DFT results

Within BKS (force field), orthorhombic tridymite (SiO2) (space group C2221, no. 20) (-1% uniaxial strain along [100]) is found to have a V/N of 14.6 A^3/atom. Measurements on unstrained SiO2 (C2221) find a volume of 15.08 Å³/atom (diffraction).